DFT results

[GGA-PBEsol] MgVRu2 [P4/mmm], (110) surface, 6.3 Å film (remark: doubtful): density of states within about 0.2 eV of the Fermi level = 1.022 states/eV per atom
[WC] antifluorite beryllium carbide: volume = 7 Å³/atom; vs experiment: volume 6.77 Å³/atom (diffraction)
[HSE] TiSi2NbC4 [P3m1], neutral Ti vacancy, 32-atom cell: density of states within about 0.4 eV of the Fermi level = 0.266 states/eV per atom
[GGA-PBEsol] Mo5WGe6Si6 [Amm2]: volume = 14 Å³/atom
[DFT-LDA] Ir5RhPt2Al8 [Fmmm] (remark: doubtful: it includes the strain energy of another functional's geometry): energy of formation = -1.0 eV/atom
[r²SCAN] Zr6Sn2O [P4/mnc]: density of states within about 0.4 eV of the Fermi level = 0.636 states/eV per atom
[HSE] YHfZn2 [P4/mmm]: density of states within about 0.4 eV of the Fermi level = 0.479 states/eV per atom
[GGA-PBEsol] zinc indium selenide [I41/amd], Ag replacing Zn (AgZn), 1 of 4 replaced: substitution energy = 1.4 eV
[SOGGA11] Co4NiAl3 [Cmmm]: net moment = 0.2 μB/atom
[r²SCAN] Ti2ZnN MAX phase, B replacing N (BN), 1 of 8 replaced: lattice constant a = 3.017 Å, lattice constant c = 13.40 Å, mean distance from the doped site to its 6 nearest neighbours = 2.125 Å, change in volume per atom = 1.558 %
[MACE-MPA-0 (machine-learned potential)] PtAl2In2Ga [P-4m2]: volume = 21 Å³/atom
[PET-MAD-S 1.6+D3(BJ) (machine-learned potential)] Sn4PtS8Se2 [P3m1]: bulk modulus = 42 GPa
[HSE] Pt4GaSn [P4/mmm], Zn replacing Ga (ZnGa), 1 of 4 replaced: substitution energy = 1.1 eV
[r²SCAN] YNiAl4 [P21/m], neutral missing Y atom (VY), periodic cell with 24 atoms: density of states within about 0.4 eV of the Fermi level = 0.319 states/eV per atom
[r²SCAN] Hf3Ir2CuAl3 [P31m], Au replacing Ir (AuIr), 1 of 6 replaced: density of states within about 0.4 eV of the Fermi level = 0.286 states/eV per atom
[vdW-DF2] Mg3Ni5O8 [R-3m], Cu replacing Ni (CuNi) (site 1 of 3), 1 of 10 replaced (remark: not the ground state; doubtful: the moment doesn't fit the electron count, so bands are partly filled on this k-mesh): net spin moment of the cell = 16.76 μB, largest spin moment on one atom = 1.556 μB
[DFT-LDA] Li9BiSb2 (001) surface [Immm], film 20.8 angstroms in thickness: ionization energy = 4.0 eV
[MACE-MPA-0 (machine-learned potential)] VMo4 (010) surface [C2/m], film 6.6 angstroms in thickness: surface energy = 2.9 J/m2
[HSE] Si3C [P-6m2], (11-20) surface, 8.5 Å film: calculated band gap = 0.6 eV
[r²SCAN] Y4Ag4Se3STe4 [Cm]: mean electron mass = 0.58 m_e
[r²SCAN] Mn2Fe3 [P4/mmm] (remark: doubtful: the cells may be in different spin or electronic states, so their differences needn't come from the stated change): density of states within about 0.4 eV of the Fermi level = 0.824 states/eV per atom, spin polarisation near the Fermi level = -22.40 %, largest spin moment on one atom = 3.560 μB
[r²SCAN] KAgReBr3Cl3 [P1] (remark: doubtful): calculated band gap = 1.4 eV
[PET-OMat-S (machine-learned potential)] Gd3CI3 [P21/m], Y replacing Gd (YGd) (3-fold site), 1 of 12 replaced: substitution energy = 0.0 eV
[HISS] SrAgIn2Sn [I4mm]: density of states within about 0.4 eV of the Fermi level = 0.189 states/eV per atom